{"formula": "orthorhombic AuCa2Pt", "sg": "Amm2", "xc": "DFT (PBEsol)", "formation energy per atom [eV/atom]": -0.80}
{"formula": "cubic Ru7Ti", "sg": "Fm-3m", "xc": "DFT (PBEsol)", "remark": "doubtful", "electronic DOS in a window of about ±0.2 eV centered on the Fermi energy [states/eV per atom]": 1.067}
{"formula": "In5GaS8", "sg": "I-4", "case": "at 4 GPa", "xc": "DFT (PBEsol)", "mean atomic volume [Å³/atom]": 19.9}
{"formula": "tetragonal GaTiZn2", "sg": "P4/mmm", "case": "fixed VZn2Ga cell", "xc": "HSE06 hybrid DFT", "theoretical band-gap energy [eV]": 0.00}
{"formula": "monoclinic Al3GaN3P", "sg": "Pm", "xc": "HSE06 hybrid DFT", "remark": "doubtful", "theoretical band-gap energy [eV]": 0.35}
{"formula": "orthorhombic AlBa2Si3", "sg": "Imm2", "xc": "r2SCAN meta-GGA", "crystal density [g cm⁻³]": 4.032, "mean nearest-neighbour (NN) spacing [Å]": 2.735, "a [Å]": 4.597, "unit-cell parameter b [Å]": 4.703, "lattice parameter c [Å]": 14.70, "average distance from the Ba site to its 12 nearest neighbors [Å]": 3.466}
{"formula": "orthorhombic Li3Se2Te2V", "sg": "Cmm2", "xc": "HSE06 hybrid DFT", "crystal density [g cm⁻³]": 3.099, "mean nearest-neighbour (NN) spacing [Å]": 2.432, "a [Å]": 8.626, "lattice parameter c [Å]": 6.396, "average distance from the V site to its 4 nearest neighbors [Å]": 2.380}
{"formula": "tetragonal HfNiSi", "sg": "P4/nmm", "xc": "r2SCAN meta-GGA", "theoretical band-gap energy [eV]": 0.00}
{"formula": "trigonal C4HfSiTi2", "sg": "P3m1", "xc": "r2SCAN+D3(BJ)-ATM", "formation energy per atom [eV/atom]": -0.33}
{"formula": "BaPdP", "sg": "P63/mmc", "xc": "DFT (PBEsol)", "formation energy per atom [eV/atom]": -0.99}
{"formula": "trigonal Al2PdPt3Zr2", "sg": "P3m1", "xc": "DFT (PBEsol)", "bulk modulus B_0 [GPa]": 185}
{"formula": "tetragonal PSc2Se", "sg": "P4/mmm", "case": "fixed Sc2AsSe cell", "xc": "WC", "theoretical band-gap energy [eV]": 0.00}
{"formula": "trigonal CdNa2STe", "sg": "P3m1", "case": "strained +1.12% in shear between [1-100] and [0001]", "xc": "SOGGA", "theoretical band-gap energy [eV]": 1.35}
{"formula": "LaRhTe", "sg": "F-43m", "xc": "DFT (PBEsol)", "electron effective mass m* [mₑ]": 0.31}
{"formula": "tetragonal Ba3Cu2O5S2Sc2", "sg": "I4/mmm", "xc": "HSE06 hybrid DFT", "theoretical minimum direct band gap [eV]": 3.054, "lab value": "band gap 3.27 eV (powder, diffuse reflectance)"}
{"formula": "monoclinic GaN4ScY2", "sg": "Cm", "xc": "PET-OMAD-S (machine-learned potential)", "remark": "without LO-TO splitting", "highest-frequency Γ mode without LO–TO splitting [cm-1]": 606}